Calculated properties

## barite-type BaCrO4
r2SCAN+D3 results
isotropic modulus of rigidity: 15.7 GPa
E_iso: 43.1 GPa
orientation-averaged Poisson's ratio: 0.375
elastic stiffness coefficient c11: 96.2 GPa
elastic stiffness coefficient c12: 51.5 GPa
elastic stiffness coefficient c13: 39.4 GPa

## spherocobaltite (CoCO3)
BLYP results
isotropic modulus of rigidity: 46.0 GPa
E_iso: 121 GPa
orientation-averaged Poisson's ratio: 0.312
elastic stiffness coefficient c11: 204 GPa
elastic stiffness coefficient c12: 100 GPa
elastic stiffness coefficient c13: 63.0 GPa

## FeCr2O4 (space group Fd-3m)
optB86b-vdW results
isotropic modulus of rigidity: 58.6 GPa
E_iso: 159 GPa
orientation-averaged Poisson's ratio: 0.358
elastic stiffness coefficient c11: 247 GPa
elastic stiffness coefficient c12: 158 GPa
elastic stiffness coefficient c13: 158 GPa
expt.: shear modulus 104.9 GPa (chromite, spinel, single crystal, 298 K), C11 322.5 GPa (chromite, single crystal, 298 K), C12 144 GPa (chromite, spinel, single crystal, 298 K)

## CoP3 (space group Im-3)
r2SCAN0 results
isotropic modulus of rigidity: 143 GPa
E_iso: 330 GPa
orientation-averaged Poisson's ratio: 0.156
elastic stiffness coefficient c11: 363 GPa
elastic stiffness coefficient c12: 58.3 GPa
elastic stiffness coefficient c13: 58.3 GPa

## Cr (space group Im-3m)
revPBE results
isotropic modulus of rigidity: 122 GPa
E_iso: 288 GPa
orientation-averaged Poisson's ratio: 0.182
elastic stiffness coefficient c11: 386 GPa
elastic stiffness coefficient c12: 33.2 GPa
elastic stiffness coefficient c13: 33.2 GPa
expt.: shear modulus 115 GPa (bcc, polycrystal), Young's modulus 289 GPa (293 K), Poisson's ratio 0.21 (isotropic), C11 348 GPa (bcc), C12 67.8 GPa (bcc, single crystal, 298 K)

## alpha-CuInSe2
RPBE results
isotropic modulus of rigidity: 20.9 GPa
E_iso: 54.4 GPa
orientation-averaged Poisson's ratio: 0.303
elastic stiffness coefficient c11: 62.8 GPa
elastic stiffness coefficient c12: 37.5 GPa
elastic stiffness coefficient c13: 37.7 GPa
expt.: shear modulus 21.81 GPa (polycrystal, 295 K, from pulse-echo speeds of sound), Young's modulus 68.8 GPa (chalcopyrite, ultrasound), Poisson's ratio 0.35 (polycrystal, 295 K, from pulse-echo speeds of sound)

## rhombohedral LiNbO3 (space group R3c)
BLYP results
isotropic modulus of rigidity: 52.3 GPa
E_iso: 133 GPa
orientation-averaged Poisson's ratio: 0.272
elastic stiffness coefficient c11: 173 GPa
elastic stiffness coefficient c12: 55.8 GPa
elastic stiffness coefficient c13: 53.7 GPa
expt.: shear modulus 68 GPa, Young's modulus 170 GPa, Poisson's ratio 0.25, C11 202 GPa (single crystal, 298 K), C12 55 GPa (single crystal, 298 K), C13 75 GPa (single crystal)

## CsSCN (space group Pnma)
optB88-vdW results
isotropic modulus of rigidity: 5.66 GPa
E_iso: 15.2 GPa
orientation-averaged Poisson's ratio: 0.344
elastic stiffness coefficient c11: 21.5 GPa
elastic stiffness coefficient c12: 8.4 GPa
elastic stiffness coefficient c13: 17.9 GPa

## zinc-blende GaAs (space group F-43m)
B3LYP results
isotropic modulus of rigidity: 45.7 GPa
E_iso: 110 GPa
orientation-averaged Poisson's ratio: 0.205
elastic stiffness coefficient c11: 106 GPa
elastic stiffness coefficient c12: 40.2 GPa
elastic stiffness coefficient c13: 40.2 GPa
expt.: shear modulus 46.6 GPa, Young's modulus 120 GPa (zincblende), Poisson's ratio 0.24, C11 118.1 GPa (zincblende, single crystal, pure), C12 53.72 GPa (β-ZnS type, single crystal, 298 K)

## fcc Cu
PBE+D3 results
isotropic modulus of rigidity: 62.8 GPa
E_iso: 167 GPa
orientation-averaged Poisson's ratio: 0.333
elastic stiffness coefficient c11: 210 GPa
elastic stiffness coefficient c12: 146 GPa
elastic stiffness coefficient c13: 146 GPa
expt.: shear modulus 48.3 GPa (fcc), Young's modulus 123 GPa (approximate), Poisson's ratio 0.35 (298 K), C11 168.4 GPa (single crystal, 300 K), C12 121.4 GPa (A1, single crystal, 298 K, adiabatic)

## B2 TiNi (space group Pm-3m)
revPBE results
isotropic modulus of rigidity: 30.3 GPa
E_iso: 85.2 GPa
orientation-averaged Poisson's ratio: 0.406
elastic stiffness coefficient c11: 172 GPa
elastic stiffness coefficient c12: 142 GPa
elastic stiffness coefficient c13: 142 GPa
expt.: Young's modulus 83 GPa (austenite, approximate), Poisson's ratio 0.33 (austenite, typical value for wire), C11 180 GPa (B2), C12 150 GPa (B2); TiNi (phase not stated): shear modulus 27 GPa (parent (austenite) phase)

## L12 ZrRh3 (space group Pm-3m)
LDA results
isotropic modulus of rigidity: 132 GPa
E_iso: 338 GPa
orientation-averaged Poisson's ratio: 0.280
elastic stiffness coefficient c11: 378 GPa
elastic stiffness coefficient c12: 195 GPa
elastic stiffness coefficient c13: 195 GPa

## LiN3 (space group C2/m)
AM05 results
isotropic modulus of rigidity: 11.0 GPa
E_iso: 29.5 GPa
orientation-averaged Poisson's ratio: 0.338
elastic stiffness coefficient c11: 54.7 GPa
elastic stiffness coefficient c12: 17.1 GPa
elastic stiffness coefficient c13: 10.1 GPa

## tetragonal AgGaS2
optB86b-vdW results
isotropic modulus of rigidity: 17.3 GPa
E_iso: 47.7 GPa
orientation-averaged Poisson's ratio: 0.379
elastic stiffness coefficient c11: 86.0 GPa
elastic stiffness coefficient c12: 59.0 GPa
elastic stiffness coefficient c13: 57.4 GPa
expt.: shear modulus 19 GPa, Young's modulus 52 GPa, Poisson's ratio 0.37, C11 87.9 GPa (chalcopyrite, Brillouin scattering), C12 58.4 GPa (tetragonal, single crystal, 298 K), C13 59.2 GPa (tetragonal, single crystal, 298 K)

## wurtzite ZnO
r2SCANh results
isotropic modulus of rigidity: 44.1 GPa
E_iso: 121 GPa
orientation-averaged Poisson's ratio: 0.369
elastic stiffness coefficient c11: 217 GPa
elastic stiffness coefficient c12: 132 GPa
elastic stiffness coefficient c13: 115 GPa
expt.: shear modulus 47 GPa, Young's modulus 123.6 GPa (single crystal, 298 K), Poisson's ratio 0.353 (wurtzite, Voigt average from measured single-crystal stiffnesses), C11 207 GPa (300 K), C12 121.1 GPa (single crystal, 300 K), C13 104.2 GPa (wurtzite)

## CsCl-type TlBr
PBE results
isotropic modulus of rigidity: 7.49 GPa
E_iso: 20.0 GPa
orientation-averaged Poisson's ratio: 0.332
elastic stiffness coefficient c11: 35.8 GPa
elastic stiffness coefficient c12: 11.8 GPa
elastic stiffness coefficient c13: 11.8 GPa
expt.: shear modulus 8.96 GPa (CsCl type, single crystal, 298 K, Hill average of single-crystal constants, ultrasonic pulse), Young's modulus 23 GPa, Poisson's ratio 0.32, C11 37.6 GPa (cubic, single crystal, 298 K), C12 14.8 GPa (cubic, single crystal, 298 K)

## alpha-B6O
LDA results
isotropic modulus of rigidity: 215 GPa
E_iso: 498 GPa
orientation-averaged Poisson's ratio: 0.160
elastic stiffness coefficient c11: 620 GPa
elastic stiffness coefficient c12: 140 GPa
elastic stiffness coefficient c13: 57.4 GPa
expt.: shear modulus 203 GPa (ceramic, 298 K, with <1% boron, extrapolated to zero porosity), Young's modulus 459 GPa (ceramic, 298 K, with <1% B2O3, extrapolated to zero porosity)

## orthorhombic perovskite ScAlO3
PBE results
isotropic modulus of rigidity: 115 GPa
E_iso: 291 GPa
orientation-averaged Poisson's ratio: 0.262
elastic stiffness coefficient c11: 419 GPa
elastic stiffness coefficient c12: 144 GPa
elastic stiffness coefficient c13: 125 GPa
expt.: shear modulus 140 GPa (perovskite, isotropic aggregate)

## Re2P (space group Pnma)
LDA results
isotropic modulus of rigidity: 202 GPa
E_iso: 505 GPa
orientation-averaged Poisson's ratio: 0.249
elastic stiffness coefficient c11: 695 GPa
elastic stiffness coefficient c12: 230 GPa
elastic stiffness coefficient c13: 215 GPa

## zinc-blende CdSe
r2SCANh results
isotropic modulus of rigidity: 15.7 GPa
E_iso: 42.8 GPa
orientation-averaged Poisson's ratio: 0.365
elastic stiffness coefficient c11: 64.6 GPa
elastic stiffness coefficient c12: 46.8 GPa
elastic stiffness coefficient c13: 46.8 GPa
expt.: CdSe (F-43m): Young's modulus 53 GPa (film, on GaSb (211)B substrate, nanoindentation); CdSe (P63mc): shear modulus 15.3 GPa, Poisson's ratio 0.37

## Cr3Si (space group Pm-3n)
revPBE results
isotropic modulus of rigidity: 151 GPa
E_iso: 374 GPa
orientation-averaged Poisson's ratio: 0.238
elastic stiffness coefficient c11: 465 GPa
elastic stiffness coefficient c12: 124 GPa
elastic stiffness coefficient c13: 124 GPa
expt.: shear modulus 137 GPa, Young's modulus 351 GPa, Poisson's ratio 0.286, C11 415.5 GPa (single crystal, ultrasonic wave speeds), C12 98.7 GPa

## rock-salt RbI (space group Fm-3m)
revPBE+D3 results
isotropic modulus of rigidity: 4.76 GPa
E_iso: 12.3 GPa
orientation-averaged Poisson's ratio: 0.294
elastic stiffness coefficient c11: 27.1 GPa
elastic stiffness coefficient c12: 1.4 GPa
elastic stiffness coefficient c13: 1.4 GPa
expt.: shear modulus 5 GPa, Young's modulus 13 GPa (polycrystal, 298 K), Poisson's ratio 0.303 (isotropic average of measured elastic constants), C11 25.83 GPa (NaCl structure, single crystal, 298 K, adiabatic, ultrasonic), C12 3.82 GPa (cubic, single crystal, 300 K)

## fcc Ni
revPBE results
isotropic modulus of rigidity: 91.5 GPa
E_iso: 236 GPa
orientation-averaged Poisson's ratio: 0.287
elastic stiffness coefficient c11: 261 GPa
elastic stiffness coefficient c12: 146 GPa
elastic stiffness coefficient c13: 146 GPa
expt.: shear modulus 78 GPa (approximate value), Young's modulus 207 GPa (fcc, average), Poisson's ratio 0.31 (293 K), C11 250.8 GPa (fcc, single crystal, 300 K, adiabatic), C12 147.3 GPa (cubic, single crystal, 298 K)

## Ca3Ga3TaSi2O14 (space group P321)
PBE+D3 results
isotropic modulus of rigidity: 36.4 GPa
E_iso: 98.1 GPa
orientation-averaged Poisson's ratio: 0.345
elastic stiffness coefficient c11: 149 GPa
elastic stiffness coefficient c12: 73.3 GPa
elastic stiffness coefficient c13: 75.9 GPa
expt.: C11 152 GPa (langasite type, single crystal, 298 K, resonance-antiresonance), C12 83.15 GPa (4.2 K, ultrasonic pulse-echo), C13 85.5 GPa (impedance and pulse-echo)

## GdAl2 (space group Fd-3m)
r2SCANh results
isotropic modulus of rigidity: 71.7 GPa
E_iso: 167 GPa
orientation-averaged Poisson's ratio: 0.164
elastic stiffness coefficient c11: 182 GPa
elastic stiffness coefficient c12: 33.4 GPa
elastic stiffness coefficient c13: 33.4 GPa
expt.: C11 169.3 GPa (4 K, measured elastic constants), C12 34.92 GPa (4 K, measured elastic constants)

## smithsonite (ZnCO3) (space group R-3c)
MS2 results
isotropic modulus of rigidity: 54.1 GPa
E_iso: 143 GPa
orientation-averaged Poisson's ratio: 0.321
elastic stiffness coefficient c11: 257 GPa
elastic stiffness coefficient c12: 120 GPa
elastic stiffness coefficient c13: 82.3 GPa

## AlB2-type CrB2 (space group P6/mmm)
revTPSS results
isotropic modulus of rigidity: 210 GPa
E_iso: 500 GPa
orientation-averaged Poisson's ratio: 0.190
elastic stiffness coefficient c11: 631 GPa
elastic stiffness coefficient c12: 130 GPa
elastic stiffness coefficient c13: 118 GPa
expt.: shear modulus 175 GPa (single crystal, 300 K, rectangular parallelepiped resonance), Young's modulus 540 GPa, Poisson's ratio 0.207 (300 K, Hill average of measured elastic constants), C11 583.7 GPa (single crystal, 300 K, rectangular parallelepiped resonance), C12 117.3 GPa (single crystal, 300 K, rectangular parallelepiped resonance), C13 119.7 GPa (single crystal, 300 K, rectangular parallelepiped resonance)

## half-Heusler ErPdBi
vdW-DF-cx results
isotropic modulus of rigidity: 42.0 GPa
E_iso: 109 GPa
orientation-averaged Poisson's ratio: 0.302
elastic stiffness coefficient c11: 145 GPa
elastic stiffness coefficient c12: 65.5 GPa
elastic stiffness coefficient c13: 65.5 GPa
expt.: Young's modulus 110 GPa (half-Heusler, polycrystal, PEM)

## B2 YMg (space group Pm-3m)
r2SCAN+rVV10 results
isotropic modulus of rigidity: 25.8 GPa
E_iso: 65.0 GPa
orientation-averaged Poisson's ratio: 0.258
elastic stiffness coefficient c11: 59.9 GPa
elastic stiffness coefficient c12: 37.3 GPa
elastic stiffness coefficient c13: 37.3 GPa
expt.: shear modulus 26.8 GPa (Voigt average from measured stiffnesses), C11 53.3 GPa, C12 36.4 GPa

## rock-salt SnTe (space group Fm-3m)
LDA results
isotropic modulus of rigidity: 32.3 GPa
E_iso: 80.0 GPa
orientation-averaged Poisson's ratio: 0.238
elastic stiffness coefficient c11: 146 GPa
elastic stiffness coefficient c12: 3.5 GPa
elastic stiffness coefficient c13: 3.5 GPa
expt.: shear modulus 20.8 GPa (isotropic average of measured elastic constants), Young's modulus 51.2 GPa (ultrasonic pulse echo), Poisson's ratio 0.3 (ultrasonic pulse echo), C11 112.5 GPa (298 K), C12 2.1 GPa (cubic, 293 K)

## ilmenite MgTiO3
LAK results
isotropic modulus of rigidity: 96.3 GPa
E_iso: 245 GPa
orientation-averaged Poisson's ratio: 0.271
elastic stiffness coefficient c11: 346 GPa
elastic stiffness coefficient c12: 141 GPa
elastic stiffness coefficient c13: 89.4 GPa

## α-MoSi2 (space group I4/mmm)
HSE06 results
isotropic modulus of rigidity: 205 GPa
E_iso: 474 GPa
orientation-averaged Poisson's ratio: 0.157
elastic stiffness coefficient c11: 444 GPa
elastic stiffness coefficient c12: 123 GPa
elastic stiffness coefficient c13: 96.6 GPa
expt.: shear modulus 166.5 GPa (tetragonal, sample density 6.041 g/cm3, about 97% dense), Young's modulus 440 GPa (at room temperature), Poisson's ratio 0.17 (298 K, approximate value), C11 417 GPa, C12 115 GPa (C11b, single crystal, 0 K values), C13 83.8 GPa